Calculated properties

crystal  space group  system  method  remark  result  observed
cubic strontium cobaltate  -  -  GGA-PBE  -  density of electronic states g(E) within roughly 0.2 eV on either side of the Fermi level 0.642 states/eV per atom; electron spin polarization in an energy window around EF -74.81 %; highest spin magnetic moment among all atomic sites 1.909 μB  ordered moment 2.5 μB (cubic perovskite, single crystal, for Co, high-pressure synthesis)
MgCdGe2O6  R3  -  SevenNet-l3i5+D3(BJ) (machine-learned potential)  -  second-order elastic constant C44 52.55 GPa; Poisson's ratio (Hill) 0.312; isotropic aggregate VP 6.590 km/s; isotropic aggregate VS 3.447 km/s; Debye temperature derived from elastic moduli 521.0 K  -
ordered Cd0.75Zn0.25Se  Cm  +1% equibiaxial strain in (010)  GGA-PBEsol  -  longest Cd bond length in the first coordination shell 2.672 Å; strain component in the direction normal to (010) -1.042 %  -
tantalum iridium tetratelluride (TaIrTe4)  -  nanosheet, both in-plane lattice constants changed by +1%  GGA-PBEsol  -  EA 4.42 eV  -
ordered AlSb0.75P0.25  P-43m  -  PET-OMAD-S (machine-learned potential)  -  cell volume per atom 26.7 A^3/atom  -
InGaSb2N4  R3m  -  PET-OMAD-S (machine-learned potential)  -  enthalpy of formation 0.40 eV per atom  -
TiS  P63/mmc  -  r²SCAN  -  density of electronic states g(E) within roughly 0.2 eV on either side of the Fermi level 0.631 states/eV per atom; ⟨vF⟩ 2.706 10⁵ m/s  -
1T-stannic sulfide  -  -3.6% axial strain in the [1-100] direction  PET-OMAD-S+D3(BJ) (machine-learned potential)  -  strain energy per atom 9.512 meV/atom; tension-positive uniaxial stress -4.177 GPa  -
yttrium monoaluminate (YAlO3)  R-3  -  HSE06@PBE  -  theoretical lowest direct band-gap energy E_dir 6.808 eV  -
WMoS2Se2  Cm  +1.2% axial strain in the [001] direction  GFN1-xTB (tight binding)  doubtful: it relaxed to a cell whose proportions differ from the given one's by over 8%  cell volume per atom 18.2 A^3/atom  -
Sn3Ge3N8  R3  -  GGA-PBEsol  -  theoretical band-gap energy 0.43 eV  -
PtCo2Ni  P4/mmm  -  GGA-PBEsol  -  density of electronic states g(E) within roughly 0.2 eV on either side of the Fermi level 1.088 states/eV per atom; ⟨vF⟩ 3.144 10⁵ m/s; electron spin polarization in an energy window around EF -68.44 %; highest spin magnetic moment among all atomic sites 1.904 μB  -
AsNbSe4  -  sheet  r²SCAN  -  theoretical band-gap energy 0.23 eV  -
PbSrTi2O6  P4mm  in the unit cell of BaSrTi2O6  GGA-PBEsol  doubtful  electron band mass 0.66 m₀  -
ordered In0.5Ga0.5P  P-4m2  in the unit cell of InGaAs2  GGA-PBE  -  Hill-averaged shear modulus GH 32.22 GPa; aggregate Young's modulus Y (VRH) 71.87 GPa; second-order elastic constant C11 78.36 GPa; second-order elastic constant C12 1.49 GPa; second-order elastic constant C13 13.73 GPa; second-order elastic constant C33 65.73 GPa  -
AlIr  R-3m  in the unit cell of AlCu  GGA-PBE  -  theoretical band-gap energy 0.00 eV  -
VFe2Al  Fm-3m  -  LDA  -  frequency of the lowest Γ-point optical mode (negative values denote imaginary frequencies) 240.5 1/cm  -
Bi2Se2Te  -  nanosheet, both in-plane lattice constants changed by +1.6%  RPBE+D3  -  strain energy per atom 3.428 meV/atom; avg. in-plane σ2D (tension > 0) 1.180 N/m  -
W2O3S3  Cmm2  -  GGA-PBE  doubtful  density of electronic states g(E) within roughly 0.2 eV on either side of the Fermi level 0.044 states/eV per atom  -
Hf5SiN8  R-3m  -  MACE-MPA-0+D3(BJ) (machine-learned potential)  -  Hill-averaged shear modulus GH 89.84 GPa; aggregate Young's modulus Y (VRH) 236.9 GPa; second-order elastic constant C11 366.8 GPa; second-order elastic constant C12 180.4 GPa; second-order elastic constant C13 131.0 GPa; second-order elastic constant C33 344.1 GPa  -
In  I4/mmm  -  GGA-PBEsol  -  Debye temperature derived from elastic moduli 88.90 K  Debye temperature 108 K
tungsten(IV) sulfide (WS2)  -  nanosheet, both in-plane lattice constants changed by +1%  LAK  -  vacuum work function 6.08 eV  -
NaCl-type lithium hydride  -  -  PBE+D3  without LO-TO splitting  top zone-centre optical mode 661 1/cm  highest zone-centre phonon 592.4 cm⁻¹
2H-tungsten(IV) selenide  -  -1.5% axial strain in the [0001] direction  PBE+D3(BJ)  -  cell volume per atom 19.6 A^3/atom  unstrained WSe2 (P63/mmc): volume 20.15 Å³/atom (diffraction)